DFT results

Within HSE06, SnMn2SeS2 [C2/m] (on the lattice of SnPt2SeS2) is found to have a magnetic moment of 1.50 Bohr magnetons per atom.

Sr₃Ru₂O₇ (strontium ruthenium oxide) [I4/mmm, #139] was studied in r²SCAN, where its cell length a equals 3.945 angstrom, its unit-cell edge length c equals 20.34 angstrom, its crystal density equals 6.054 g/cm^3 and its average nearest-neighbor distance equals 2.124 angstrom. When it is measured, a = 3.88, c = 20.68 Å.

PbS (lead sulfide) [P6₃mc, #186] was studied in rev-vdW-DF2 (remark: doubtful: the gap is so narrow that the bands may be inverted), where its hole eff. mass (directional harmonic avg.) equals 0.243 m_0. Experiment gives PbS (halite, Fm-3m) a hole mass of 0.1 m_e (density-of-states).

PtPdV6Si4 [Pm] (-2% uniaxial strain along [010]) was studied in r²SCAN, where its cell length a equals 5.338 angstrom, its unit-cell edge length b equals 3.955 angstrom, its unit-cell edge length c equals 7.624 angstrom, its crystal density equals 7.442 g/cm^3, its average nearest-neighbor distance equals 2.465 angstrom and its shortest Pd nearest-neighbour distance equals 2.502 angstrom.

CIN [Pmmn, #59] was studied in LDA (remark: doubtful: it includes the strain energy of another functional's geometry), where its formation enthalpy equals 0.47 eV/atom. Experimentally, CIN (R3m) has a formation enthalpy of 164.8 kJ/mol (solid-phase standard enthalpy of formation).

Within PET-OMat-S (machine-learned potential), intermetallic Pt₇Pd [Fm3̄m, #225] (at 6 GPa) is found to have a mean atomic volume of 15.2 Å^3/atom.

Nb₃Ir₂PdZnIn₂ [Amm2, #38] was studied in MACE-MPA-0 (machine-learned potential), where its mean atomic volume equals 16.8 Å^3/atom.

Within rev-vdW-DF2, SbAs5S3Se6 [Cm] (-1.5% uniaxial strain along [100]) is found to have an elastic strain energy of 1.505 meV per atom and a uniaxial normal stress (compression negative) of -1.366 GPa.